Simulation summary

NaPbI3 [Pm-3m]; MS2; energy of formation -0.80 eV/atom
Y$_2$Ni$_8$GaAl [Cmmm], +1% (010) biaxial strain; PET-OMat-S (machine-learned potential); energy relative to the unstrained cell 2.303 meV/atom; mean in-plane stress, positive in tension 2.561 GPa
MgZnO2 [I-42d], -1% biaxial strain in the (100) plane; PBEsol; calculated smallest direct gap 1.929 eV; vs experiment: MgZnO2 (alloy, P63mc): band gap 4.5 eV (film)
alpha-PbO2-type titania, uniaxial strain ε = -0.5% along [001]; LDA; volume 9.9 Å³/atom; vs experiment: unstrained TiO2 (P42/mnm): volume 10.41 Å³/atom (diffraction)